With EAM (force field), we obtain for WNi2 (space group P6/mmm) (remark: without LO-TO splitting) a highest zone-center phonon of 277 cm-1.
Calculations on SrAg2S2 (space group I4_1/amd) (under uniaxial strain of +1% in the [110] direction) with PET-OMat-S (machine-learned potential) (remark: without LO-TO splitting) yield a highest zone-center phonon of 330 cm-1.
With MACE-MPA-0 (machine-learned potential), we obtain for PbSc2RuO6 (space group R3) (remark: without LO-TO splitting) a highest zone-center phonon of 549 cm-1.
Calculations on rocksaline MgMoN2 (+3% (10-10) biaxial strain) with HSE06 hybrid DFT (remark: without LO-TO splitting) yield a highest zone-center phonon of 780 cm-1.
With DFT (PBEsol), we obtain for CsNdO2 (space group R-3m) (under 4 GPa pressure) (remark: doubtful: the run may have ended in a false, metastable or unconverged electronic or spin state; without LO-TO splitting) a highest zone-center phonon of 426 cm-1.
With r2SCAN meta-GGA, we obtain for SrCd2TeO6 (space group R-3) (remark: without LO-TO splitting) a highest zone-center phonon of 716 cm-1.
With r2SCAN meta-GGA, we obtain for Cs2LiTlCl6 (space group Fm-3m) (remark: without LO-TO splitting) a highest zone-center phonon of 264 cm-1.
With SevenNet-0 (machine-learned potential), we obtain for cubic perovskite SrFeO3 (+3% biaxial strain parallel to (110), zero out-of-plane strain) (remark: without LO-TO splitting) a highest zone-center phonon of 445 cm-1. Experimentally, unstrained SrFeO3 (cubic perovskite, Pm-3m) has a highest zone-centre phonon of 559 cm⁻¹ (300 K, far-infrared ellipsometry).
Calculations on LaIrGe3 (space group I4mm) with DFT (PBEsol) (remark: without LO-TO splitting) yield a highest zone-center phonon of 260 cm-1.
With DFT (PBEsol), we obtain for AgGa2S3I (space group Cm) (remark: without LO-TO splitting) a highest zone-center phonon of 357 cm-1.
With r²SCAN+D3(BJ), we obtain for CsZnBiBr6 (space group P312) (remark: without LO-TO splitting) a highest zone-center phonon of 174 cm-1.
Calculations on LuScV2O8 (space group I-4) with PET-OMat-S (machine-learned potential) (remark: without LO-TO splitting) yield a highest zone-center phonon of 797 cm-1.
With r2SCAN meta-GGA, we obtain for ordered HgSe0.5Te0.5 (space group P3m1) (under uniaxial strain of +0.75% in the [1-100] direction) (remark: without LO-TO splitting) a highest zone-center phonon of 168 cm-1.
Calculations on Sr4PbTe5 (space group I4/m) with MACE-MPA-0 (machine-learned potential) (remark: without LO-TO splitting) yield a highest zone-center phonon of 117 cm-1.
Calculations on Na2CaGeCl6 (space group R3) with r2SCAN meta-GGA (remark: without LO-TO splitting) yield a highest zone-center phonon of 241 cm-1.
With PET-MAD-S 1.6 (machine-learned potential), we obtain for Y6C3Se2S (space group C2/m) (+0.5% (001) biaxial strain) (remark: without LO-TO splitting) a highest zone-center phonon of 459 cm-1.
Calculations on Ag2BiAsO6 (space group C2) (+2.4% uniaxial strain along [100], other dimensions held) with DFT (PBEsol) (remark: without LO-TO splitting) yield a highest zone-center phonon of 599 cm-1.
Calculations on ordered In0.25Al0.75As0.5P0.5 (space group P3m1) with r2SCAN meta-GGA (remark: without LO-TO splitting) yield a highest zone-center phonon of 450 cm-1.
Calculations on Lu2PtO2 (space group I4/mmm) with DFT (PBEsol) (remark: without LO-TO splitting) yield a highest zone-center phonon of 603 cm-1.
With PET-MAD-S 1.6+D3(BJ) (machine-learned potential), we obtain for BiSeBr (space group P2_1/m) (remark: without LO-TO splitting) a highest zone-center phonon of 181 cm-1. Experimentally, BiSeBr (Pnma) has a highest zone-centre phonon of 180 cm⁻¹ (film, Raman).
Calculations on Zn2C (space group P6_3/mmc) with SevenNet-0 (machine-learned potential) (remark: without LO-TO splitting) yield a highest zone-center phonon of 419 cm-1.
With DFT (PBEsol), we obtain for Mg2PbHg3Se3Te3 (space group Cm) (remark: without LO-TO splitting) a highest zone-center phonon of 276 cm-1.
Calculations on LaIr5Al2 (space group I4/mmm) with HSE06 hybrid DFT (remark: without LO-TO splitting) yield a highest zone-center phonon of 374 cm-1.
Calculations on ordered MoS0.5SeTe0.5 (space group P3m1) with r²SCAN+rVV10 (remark: without LO-TO splitting) yield a highest zone-center phonon of 365 cm-1.
With r2SCAN meta-GGA, we obtain for SrZrSi2O7 (space group C2) (remark: without LO-TO splitting) a highest zone-center phonon of 979 cm-1.
With r2SCAN meta-GGA, we obtain for CoIn (space group Pm-3m) (remark: without LO-TO splitting) a highest zone-center phonon of 201 cm-1.
With PBE0+SOC, we obtain for ZnPbF6 (space group R-3) (under uniaxial strain of +3% in the [1-100] direction) (remark: without LO-TO splitting) a highest zone-center phonon of 588 cm-1.
With r2SCAN meta-GGA, we obtain for NbNiSn (space group F-43m) (remark: without LO-TO splitting) a highest zone-center phonon of 219 cm-1.
With PET-OMat-S (machine-learned potential), we obtain for KGdTe2 (space group R-3m) (under uniaxial strain of +1.6% in the [0001] direction) (remark: without LO-TO splitting) a highest zone-center phonon of 145 cm-1.
With DFT (PBEsol), we obtain for CuNiIn3 (space group P3m1) (remark: without LO-TO splitting) a highest zone-center phonon of 213 cm-1.
With DFT (PBEsol), we obtain for LaMo2Si2C (space group P4/mmm) (+1.6% uniaxial strain along [110]) (remark: without LO-TO splitting) a highest zone-center phonon of 537 cm-1.
With r²SCAN+D3(BJ), we obtain for PdNb2S4Se2 (space group C2/m) (under uniaxial strain of -0.5% in the [010] direction) (remark: without LO-TO splitting) a highest zone-center phonon of 382 cm-1.